Simulation summary

WC run on MnFePtNi (space group Cmmm), at 4.5 GPa finished: net spin moment = 0.9 Bohr magnetons per atom
PBE run on Pt3NiV2Si2 (space group Pm) finished: net spin moment = 0.1 Bohr magnetons per atom
PBE run on V2WMoSe8 (space group P-6m2), on the lattice of V2WMoS8 finished: net spin moment = 0.1 Bohr magnetons per atom
PBE run on tetrataenite (FeNi) finished: net spin moment = 1.6 Bohr magnetons per atom [experiment: Fe0.5Ni0.5 (alloy, Fm-3m): saturation moment per atom = 1.65 μB (magnetisation)]
PBE run on FeCoNi2 (space group Pmma), -0.8% biaxial strain in the (001) plane finished: net spin moment = 1.4 Bohr magnetons per atom
PBE run on NiAg (space group R-3m), at 1.5 GPa finished: net spin moment = 0.2 Bohr magnetons per atom
r²SCAN run on Sr2RuNbO6 (space group P4/mmm), at 1.5 GPa (remark: doubtful) finished: net spin moment = 0.1 Bohr magnetons per atom
PBEsol run on hexagonal ReSTe (space group P-6m2) finished: net spin moment = 0.1 Bohr magnetons per atom
PBE run on hexagonal Eu2AgCuAs2 (space group P-6m2), at the lattice parameters of Eu2AgCuP2 finished: net spin moment = 2.3 Bohr magnetons per atom
r²SCAN run on monoclinic V7BiO12 (space group Cm) finished: net spin moment = 0.7 Bohr magnetons per atom
PBE run on TiBr3, sheet, +0.75% uniaxial strain along a shortest lattice vector finished: net spin moment = 0.2 Bohr magnetons per atom
r²SCAN run on kagome LuMn6Sn6 (space group P6/mmm), +2% (0001) biaxial strain finished: net spin moment = 1.5 Bohr magnetons per atom
PBE run on MnFeNi6 (space group P4/mmm), +1% biaxial strain in the (001) plane, other dimensions held finished: net spin moment = 1.3 Bohr magnetons per atom
HSEsol run on RuBr3 (ruthenium(III) bromide), isolated sheet finished: net spin moment = 0.2 Bohr magnetons per atom
r²SCAN run on CoCl2, sheet, -0.75% uniaxial strain along a shortest lattice vector finished: net spin moment = 1.0 Bohr magnetons per atom
PBE run on tetragonal Fe2CoPd (space group P4/mmm), -4.5% (001) biaxial strain, out-of-plane dimension fixed finished: net spin moment = 1.8 Bohr magnetons per atom
PBEsol run on rhombohedral CdMnSeTe (space group R3m), AFM, alternating (10-10) planes finished: net spin moment = 0.0 Bohr magnetons per atom
PBEsol run on FeCoTe2 (space group Imm2), +1.2% biaxial strain in the (001) plane finished: net spin moment = 0.4 Bohr magnetons per atom
PBEsol run on tetragonal MgGd2Ge2 (space group P4/mbm), +1% (100) biaxial strain finished: net spin moment = 2.8 Bohr magnetons per atom
PBE+U run on Zn4VGaO7 (space group C2/c) finished: net spin moment = 0.2 Bohr magnetons per atom
PBEsol run on SrTi2ZrO6 (space group P4/mmm), at 16 GPa finished: net spin moment = 0.0 Bohr magnetons per atom
PBE run on hexagonal Lu2Fe12P7 (space group P-6) finished: net spin moment = 0.0 Bohr magnetons per atom
PBEsol run on rhombohedral MnVO3 (space group R3c) (remark: doubtful: two programs disagree under PBEsol) finished: net spin moment = 1.2 Bohr magnetons per atom
r²SCAN run on trigonal KLi2Mn6O12 (space group P-3) finished: net spin moment = 1.0 Bohr magnetons per atom
PBEsol run on Sr2RuO2S2 (space group I4/mmm) finished: net spin moment = 0.3 Bohr magnetons per atom
PBE run on cubic Cr4Pd2B (space group Fd-3m) finished: net spin moment = 0.3 Bohr magnetons per atom
PBEsol run on Sr4WFe3O12 (space group P4/mmm) finished: net spin moment = 0.5 Bohr magnetons per atom
PBE run on NiAs-type chromium monotelluride, AFM, alternating (10-10) planes finished: net spin moment = 0.0 Bohr magnetons per atom [experiment: CrTe (P63/mmc): saturation moment per atom = 1.065 μB (10 K, magnetisation against field)]
HSE06 run on tetragonal BaMnAsBi (space group I-4m2), at the lattice parameters of BaMnSbBi finished: net spin moment = 0.0 Bohr magnetons per atom
PBEsol run on rhombohedral GdYPt2Sb2 (space group R3m) finished: net spin moment = 1.2 Bohr magnetons per atom
PBE run on cubic TbNiSb (space group F-43m), at the lattice parameters of ScNiSb finished: net spin moment = 2.0 Bohr magnetons per atom
PBE+U run on monoclinic La3Al5CrO14 (space group C2) finished: net spin moment = 0.1 Bohr magnetons per atom